Simulation summary

[LDA] TiTa2NbC4 [Cmmm, no. 65], biaxially strained by +1.6% in the (001) plane: volume = 10.8 Å³/atom
[MACE-MPA-0 (machine-learned potential)] hexagonal pentamolybdenum trisilicide: volume = 14.5 Å³/atom [observed: Mo5Si3 (I4/mcm): volume 14.17 Å³/atom (diffraction)]
[MACE-MPA-0 (machine-learned potential)] TaCuAl2 [I-4m2, no. 119]: volume = 15.3 Å³/atom
[PBE] CaNi8Si3 [C2/c, no. 15]: volume = 12.3 Å³/atom